## ZrHf4C4 (space group I4/m, #87)
MS-PBEl results
density of electronic states g(E) within roughly 0.4 eV on either side of the Fermi level: 0.264 states/eV per atom

## NbTaC2 (space group P-1, #2), neutral interstitial H (H_i), 32 atoms per supercell
HSE06 results
density of electronic states g(E) within roughly 0.4 eV on either side of the Fermi level: 0.260 states/eV per atom

## Mn8Co3NiAl4 (space group P-43m)
r2SCAN results
density of electronic states g(E) within roughly 0.4 eV on either side of the Fermi level: 0.749 states/eV per atom
spin polarization near EF: -46.84 %
max. atomic spin moment ms: 3.490 μB

## BaFe2C2 (space group I4/mmm), Mn substituting for Fe, 1 in 10
HSE06 results
density of electronic states g(E) within roughly 0.4 eV on either side of the Fermi level: 0.294 states/eV per atom

## Pd5La2Ge2 (space group P4/mmm, #123), neutral Pd antisite on the Ge site (Pd_Ge), 36 atoms per supercell
HSE06 results
density of electronic states g(E) within roughly 0.4 eV on either side of the Fermi level: 0.335 states/eV per atom

## Ag4Sn2Se5 (space group C2/m), Bi substituting for Sn, 1 in 6
r2SCAN results
density of electronic states g(E) within roughly 0.4 eV on either side of the Fermi level: 0.416 states/eV per atom

## La2Rh4ZnGe3 (space group P-4m2), neutral Rh-on-Ge antisite (4-fold site), 30-atom cell
BEEF-vdW results
density of electronic states g(E) within roughly 0.4 eV on either side of the Fermi level: 0.598 states/eV per atom

## InNi8Ca3 (space group R3m, #160), neutral Ni monovacancy (V_Ni) (site 3 of 4), 36 atoms per supercell
AM05 results
density of electronic states g(E) within roughly 0.4 eV on either side of the Fermi level: 0.906 states/eV per atom

## Co2AgS4 (space group I41/amd)
r2SCAN results
density of electronic states g(E) within roughly 0.4 eV on either side of the Fermi level: 0.495 states/eV per atom

## IrAg8 (space group I4/mmm)
BEEF-vdW results
density of electronic states g(E) within roughly 0.4 eV on either side of the Fermi level: 0.459 states/eV per atom

## CuSeO4 (space group Pnma, #62)
PBEsol results
density of electronic states g(E) within roughly 0.4 eV on either side of the Fermi level: 0.271 states/eV per atom
spin polarization near EF: -45.22 %
max. atomic spin moment ms: 0.636 μB
measured: ordered moment 0.9 μB (for Cu, give or take 0.1, at 7.2 K, by neutron diffraction, on a powder)

## GaCoCuO4 (space group Imma, #74), Rh substituting for Co (Rh_Co), 1 in every 4 substituted
PBEsol results
remark: not the ground state
density of electronic states g(E) within roughly 0.4 eV on either side of the Fermi level: 0.602 states/eV per atom
spin polarization near EF: -19.61 %
total spin magnetic moment of the cell: 11.76 μB
max. atomic spin moment ms: 2.576 μB

## Al2Ag2La (space group P4/nmm, #129), neutral Al monovacancy (V_Al) (5-fold site), 40 atoms per supercell
AM05 results
density of electronic states g(E) within roughly 0.4 eV on either side of the Fermi level: 0.631 states/eV per atom

## Au4Ta (space group I4/mmm, #139)
r2SCAN results
density of electronic states g(E) within roughly 0.4 eV on either side of the Fermi level: 0.421 states/eV per atom
Hill shear modulus: 38.34 GPa
polycrystalline Young's modulus (Hill): 106.9 GPa
elastic stiffness constant C11: 234.2 GPa
elastic stiffness constant C12: 119.3 GPa
elastic stiffness constant C13: 151.7 GPa

## CuYMg (space group P-62m, #189), Lu substituting for Y (Lu_Y), doped with 16.7% lutetium
optB88-vdW results
density of electronic states g(E) within roughly 0.4 eV on either side of the Fermi level: 0.802 states/eV per atom

## ZnPd4Sr2P3 (space group C222, #21), Au substituting for Pd (Au_Pd) (site 1 of 3), 1 in every 12 substituted
rev-vdW-DF2 results
density of electronic states g(E) within roughly 0.4 eV on either side of the Fermi level: 0.465 states/eV per atom